Calculated properties

PBE gives TaRe (space group P4/nmm) a calculated band gap of 0.0 eV.
r2SCAN predicts that Ag<sub>2</sub>In<sub>3</sub> (space group P-3m1, no. 164) has a calculated band gap of 0.0 eV.
PBE0@PBE predicts that fluorite-type SrCl<sub>2</sub> (space group Fm-3m, no. 225) ((110) plane strained biaxially by -0.5%) has a calculated band gap of 7.5 eV. Measurements on unstrained SrCl2 (Fm-3m) find a band gap of 7.5 eV.
B3LYP gives Cu3InGa2O6 (space group C2/m) a calculated band gap of 2.5 eV.
GW (G₀W₀@PBE) gives zinc-blende BAs a calculated band gap of 1.7 eV. In the lab, it shows a band gap of 1.82 eV (zincblende).
PBE0@PBE predicts that CuAu-ordered Ga2AsP (space group P-4m2) has a calculated band gap of 2.5 eV. Experiment gives Ga2AsP (alloy, F-43m) a band gap of 2.0 eV (300 K).
GW (G₀W₀@PBE) predicts that NaCl-type SrO ((001) plane strained biaxially by -1%) has a calculated band gap of 4.9 eV. In the lab, unstrained SrO (Fm-3m) shows a band gap of 5.8 eV.
GW (G₀W₀@PBE) predicts that AlH<sub>3</sub> (space group R-3c, no. 167) has a calculated band gap of 4.6 eV. Measurements on it find an optical gap of 3.72 eV (powder, UV-vis diffuse reflectance absorption edge).
GW (G₀W₀@PBE) predicts that B3 AlAs has a calculated band gap of 2.1 eV. As measured, it has a band gap of 2.17 eV (298 K).
r2SCAN gives tetragonal PdO (space group P4<sub>2</sub>/mmc, no. 131) (at p = 15 GPa) a calculated band gap of 0.0 eV. Experimentally, PdO (P42/mmc) at ambient pressure has an optical gap of 0.6 eV (298 K, diffuse reflectance).
GW (G₀W₀@PBE) gives zinc-blende ZnS (at p = 1.5 GPa) a calculated band gap of 3.5 eV. In experiments on ZnS (β, F-43m) at ambient pressure, the band gap is 3.6 eV (0 K).
HSE06 predicts that PbZnS<sub>2</sub> (space group P-4m2, no. 115) (lattice parameters set to CdZnS<sub>2</sub> values) has a calculated band gap of 0.8 eV.
PBE+D3(BJ) predicts that brucite MgH<sub>2</sub>O<sub>2</sub> (space group P-3m1, no. 164) (-0.5% [11-20] uniaxial strain) has a calculated band gap of 4.6 eV.
r2SCAN+rVV10 predicts that graphite (C) (space group P6<sub>3</sub>/mmc, no. 194) (+1% (0001) biaxial strain, out-of-plane dimension fixed) has a calculated band gap of 0.0 eV. Experiment gives unstrained C (graphite, P63/mmc) a band gap of 0.0 eV (0 K).
PBE+D3 predicts that α-quartz SiO<sub>2</sub> (space group P3<sub>1</sub>21, no. 152) ((0001) plane strained biaxially by +3%) has a calculated band gap of 5.6 eV. As measured, unstrained SiO2 (hexagonal, P3121) has a band gap of 8.9 eV (direct).
GW (G₀W₀@PBE) gives BN (space group F-43m) (+1% biaxial strain in the (111) plane) a calculated band gap of 6.0 eV. As measured, unstrained BN (cubic, F-43m) has a band gap of 6.0 eV.